Calculated properties

MnFeSe2 in Pna2_1, orthorhombic | r2SCAN+rVV10 | average volume per atom: 23.4 Å^3/atom
NaFeF4 in Cmcm, orthorhombic | r2SCAN+U | formation energy per atom: -2.66 eV/atom
Cd4GaSbTe4 in R3m, rhombohedral | r2SCAN+D3 | formation energy per atom: -0.44 eV/atom
Tl2NiPdF6 in P4/mmm, tetragonal | r2SCAN+U | formation energy per atom: -1.92 eV/atom
LiBaFeTe3 in Cmcm, orthorhombic | r2SCAN | calculated density: 5.23 g/cm³ | formation energy with respect to competing phases: 54 meV per atom | crystal binding energy relative to isolated atoms: 3.52 eV/atom
BaCoO3 in Pbcm, orthorhombic | r2SCAN+U | calculated density: 5.30 g/cm³ | formation energy with respect to competing phases: 124 meV per atom; vs measured: BaCoO3 (BaNiO3 type, P63/mmc): density = 6.1 g/cm³
Cs2ThCl6 in Fm-3m, cubic | HSEsol | calculated minimum vertical gap between the valence and conduction bands: 6.46 eV | calculated band gap with SOC: 6.37 eV | calculated density: 3.80 g/cm³ | formation energy with respect to competing phases: 14 meV per atom
FeMoO5 in Cm, monoclinic | r2SCAN | average volume per atom: 18.8 Å^3/atom
LiSrLaH6 in I4mm, tetragonal | r2SCANh | calculated energy band gap: 2.69 eV
Mn2O3 in C2/c, monoclinic | r2SCAN+U | formation energy per atom: -2.02 eV/atom; vs measured: Mn2O3 (cubic, Ia-3): formation enthalpy = -959 kJ/mol, or -1.988 eV/atom
InNb(PO4)2 in C2/m, monoclinic | HSE06 | calculated energy band gap: 2.73 eV
Bi2TeSe2 in P3m1, trigonal | a Pourbaix diagram (r2SCAN+rVV10, with tabulated energies of ions and oxides) | peak proportion of atoms other than oxygen and hydrogen passing into solution or the gas phase in the −0.7 to 0.7 V window at pH 1: 100 % | volume ratio of oxygen-containing solid products to the parent phase at its least stable potential between −0.7 and 0.7 V at pH 1: 0.0 | worst-case Pourbaix instability (pH = 1, E = −0.7 to 0.7 V): 0.60 eV/atom
Y8P3I8 in P-3m1 | r2SCAN+rVV10 (remark: the magnetic order is undecided) | magnetic moment per atom: 0.09 μ_B/atom
BeB2S4 in I-42m | HSE06 | calculated energy band gap: 2.67 eV
TcBr3 in Pmmn, orthorhombic | r2SCAN+rVV10 | calculated energy band gap: 0.47 eV
La2ZrS5 in Pbam | HSE06 | calculated energy band gap: 0.93 eV
Sr2ScOsO6 in I4/m, tetragonal | r2SCAN | calculated energy band gap: 0.61 eV
BiTaO4 in Cmc2_1, orthorhombic | r2SCAN | average volume per atom: 13.9 Å^3/atom; vs measured: BiTaO4 (Pnna): volume = 13.72 Å³/atom (diffraction)
LiNi2AlO4 in Cmmm, orthorhombic | r2SCAN+U | average volume per atom: 8.7 Å^3/atom
Rb3PdH3 in P4/mbm, tetragonal | r2SCAN | magnetic moment per atom: 0.00 μ_B/atom
NaRuO3 in Im-3, cubic | r2SCAN | calculated minimum vertical gap between the valence and conduction bands: 0.36 eV
PdTl2Pb5 in I4/m | r2SCAN | formation energy per atom: -0.06 eV/atom
TeO3 in R-3, rhombohedral | PBE | magnetic moment per atom: 0.00 μ_B/atom
Ti5Al11 in I-4m2 | r2SCAN | calculated density: 3.56 g/cm³ | formation energy with respect to competing phases: 9 meV per atom | crystal binding energy relative to isolated atoms: 4.39 eV/atom | Fermi-level density of states: 0.35 per eV per atom